Calculations on a sheet of HfSSe with HSE06@PBE yield a calculated energy band gap of 1.53 eV.
With r2SCAN meta-GGA, we obtain for ZrMoSiGe (Pmmm) a calculated energy band gap of 0.00 eV.
Calculations on ordered Sc0.5Ga0.5N (Pmmn) with HSE03 yield a calculated energy band gap of 2.46 eV.
Calculations on HgZnSSe (P3m1) with DFT (PBE) yield a calculated energy band gap of 0.00 eV.
Calculations on ordered HfGe0.5Si0.5Te4 (Pmmm) with DFT (PBEsol) yield a calculated energy band gap of 0.00 eV.
With HSE06 hybrid DFT, we obtain for lead indium tantalate (Pb2InTaO6) (Pmm2) a calculated energy band gap of 3.63 eV.
Calculations on MnNi2Zn (Pmmm) (+4.5% shear strain between [010] and [100]) with PBE+rVV10L yield a calculated energy band gap of 0.00 eV.
With GFN1-xTB (tight binding), we obtain for ordered MoS1.5Se0.5 (P3m1) (uniaxial [1-100] strain of -3%) (remark: doubtful: it relaxed to a cell whose proportions differ from the given one's by over 8%) a calculated energy band gap of 0.90 eV. Measurements on MoS1.5Se0.5 (alloy, P63/mmc) find an optical gap of 1.79 eV (1 layer, photoluminescence).
Calculations on TiPBr (P-6m2) ((0001)-plane biaxial strain: -0.75%) with PBE0 (remark: doubtful: the step to a band edge, which was taken from another method's bands, may not hold here) yield a calculated energy band gap of 1.48 eV.
Calculations on a sheet of Bi2Ga4Se6Te3 with RPBE yield a calculated energy band gap of 0.00 eV.
Calculations on HfTi2NbN4 (Pmm2) (under an applied pressure of 4.5 GPa) with DFT (PBEsol) yield a calculated energy band gap of 0.00 eV.
With r2SCAN meta-GGA, we obtain for Zn6SSe5 (Cm) a calculated energy band gap of 1.92 eV.
With DFT (PBEsol), we obtain for Cu2AuIn2 (P3m1) a calculated energy band gap of 0.00 eV.
Calculations on 51R-silicon carbide (R3m) with PBE+D3(BJ) yield a calculated energy band gap of 2.07 eV. Experimentally, SiC (2H, P63mc) has a band gap of 3.3 eV.
Calculations on ZrTe2 (Pa-3) with HSEsol yield a calculated energy band gap of 0.00 eV.
With optB88-vdW, we obtain for Ge9Si2C5 (Pm) a calculated energy band gap of 0.00 eV.